Calculated properties

PBEsol predicts that FeCoNi2 (Pmma) (+0.8% biaxial strain in the (001) plane) has a mean atomic volume of 10.7 Å³ per atom.

PBE gives CoNiCu₂ intermetallic (Pmm2) (-1% uniaxial strain along [100]) a mean atomic volume of 11.3 Å³ per atom.

SevenNet-l3i5 (machine-learned potential) gives SbFeO₃ (R3m) (-0.75% uniaxial strain along [0001]) a mean atomic volume of 13.5 Å³ per atom.

r²SCAN gives Ba2ZrTiO6 (Fm-3m) a mean atomic volume of 13.7 Å³ per atom.

PET-OMat-S+D3(BJ) (machine-learned potential) gives WMoS₂Se₂ (P6̄m2) (-3% biaxial strain in the (0001) plane) a mean atomic volume of 17.8 Å³ per atom.

Experimentally, unstrained CuInO2 (R-3m) has a volume of 13.60 Å³/atom (diffraction). PET-OMAD-S (machine-learned potential) predicts that delafossite CuInO₂ (+0.75% biaxial strain in the (11-20) plane) has a mean atomic volume of 13.7 Å³ per atom.

PBEsol predicts that the strontium scandium titanium oxide SrSc₂TiO₆ (P4/mmm) has a mean atomic volume of 12.3 Å³ per atom.

LDA predicts that Ga₂PBi (R3m) has a mean atomic volume of 24.9 Å³ per atom.

In the lab, PbTe (Fm-3m) shows a volume of 29.18 Å³/atom (diffraction). r²SCAN predicts that rock-salt PbTe (Fm-3m) has a mean atomic volume of 34.7 Å³ per atom.

PBE+U gives Eu₃RhZn₁₀ intermetallic (Pmmm) a mean atomic volume of 21.5 Å³ per atom.

MACE-MPA-0 (machine-learned potential) predicts that Al₄PAs₂Sb (Pm) (+2.4% uniaxial strain along [001]) has a mean atomic volume of 24.2 Å³ per atom.

MEAM (force field) predicts that TiV intermetallic (P6̄m2) has a mean atomic volume of 16.4 Å³ per atom.

LDA predicts that the manganese telluride MnTe₂ (Pa3̄) has a mean atomic volume of 20.3 Å³ per atom.

Measurements on AgAlO2 (P63/mmc) at ambient pressure find a volume of 11.09 Å³/atom (diffraction). LDA gives the silver aluminum oxide AgAlO₂ (R3m) (at 4.5 GPa) a mean atomic volume of 10.1 Å³ per atom.

PBEsol predicts that the tantalum vanadium nitride TaVN₂ (P6̄) has a mean atomic volume of 10.2 Å³ per atom.

PBEsol predicts that CsCl-type PdIn (at 5 GPa) has a mean atomic volume of 16.6 Å³ per atom.

LDA gives ordered In₀.₅Sc₀.₅N (P4̄m2) a mean atomic volume of 14.6 Å³ per atom.

PET-OMat-S (machine-learned potential) gives ordered Ga₀.₇₅Al₀.₂₅Sb (Cc) a mean atomic volume of 30.1 Å³ per atom.

r²SCAN+D3(BJ) gives the hafnium platinum selenide HfPtSe₄ (P2/m) (+0.5% biaxial strain in the (100) plane) a mean atomic volume of 23.6 Å³ per atom.

GFN1-xTB (tight binding) predicts that the indium gallium aluminum phosphide InGa₂Al₂P₅ (Imm2) (-1.2% biaxial strain in the (010) plane) has a mean atomic volume of 22.3 Å³ per atom.

PBE gives the magnesium gallium phosphide MgGa₅P₄ (R3m) a mean atomic volume of 22.7 Å³ per atom.

LDA predicts that the cobalt vanadium selenide CoVSe₄ (Cmmm) has a mean atomic volume of 18.1 Å³ per atom.

Experimentally, ScBO3 (R-3c) has a volume of 9.93 Å³/atom (diffraction). PET-OMat-S (machine-learned potential) gives calcite-type ScBO3 (R-3c) a mean atomic volume of 10.3 Å³ per atom.

PBE predicts that the sodium lanthanum vanadium oxide NaLaVO₄ (I4mm) (spins alternating (110) planes) has a mean atomic volume of 12.8 Å³ per atom.

PBE+D3(BJ) predicts that TiReS₂Se₂ (Pm) has a mean atomic volume of 18.9 Å³ per atom.

Experimentally, ThBi2 (P4/nmm) has a volume of 31.27 Å³/atom (diffraction). r²SCAN gives ThBi₂ intermetallic (P4/nmm) a mean atomic volume of 32.2 Å³ per atom.

In experiments on CuSbS2 (Pnma), the volume is 20.69 Å³/atom (diffraction). PBEsol gives CuSbS2 (R-3m) a mean atomic volume of 18.1 Å³ per atom.

Experiment gives FeNi3 (Pm-3m) a volume of 11.14 Å³/atom (diffraction). CHGNet 0.3.0 (machine-learned potential) predicts that FeNi₃ intermetallic (I4/mmm) has a mean atomic volume of 11.0 Å³ per atom.

r²SCAN predicts that the calcium strontium platinum oxide CaSrPt₂O₆ (P6̄m2) has a mean atomic volume of 13.7 Å³ per atom.

PBE predicts that cubic perovskite PbMoO3 (Pm-3m) has a mean atomic volume of 13.0 Å³ per atom.

MACE-MPA-0 (machine-learned potential) gives YAl3O6 (C2/m) (-0.75% biaxial strain in the (001) plane) a mean atomic volume of 11.5 Å³ per atom.

PBE gives ordered Hf₀.₂₅Zr₀.₇₅O₂ (P4̄m2) (+1.5% biaxial strain in the (001) plane) a mean atomic volume of 11.7 Å³ per atom.